Simulation summary

DFT (r2SCAN) run on CsMnBr₃ [#194] (remark: not the ground state) finished: max. atomic spin moment ms = 4.599 μ_B; vs experiment: ordered moment = 3.3 μB (for Mn, neutron diffraction)
AM05 run on KCrS₂ [#160] finished: max. atomic spin moment ms = 2.950 μ_B; vs experiment: KCrS2 (R-3m): ordered moment = 3.04 μB (for Cr, by neutron scattering)
PBEsol+SOC run on Na₂FeSe₂ [#72] (remark: not the ground state) finished: max. atomic spin moment ms = 3.217 μ_B, largest single-atom μ_orb (magnitude) = 0.089 μ_B
hybrid DFT (HSE06) run on LuH₂O₂Cl [#62], point defect N_O (site 2 of 2), doped with 6.25% nitrogen (remark: doubtful: the result may have an error that comes from the set-up or the analysis) finished: max. atomic spin moment ms = 0.256 μ_B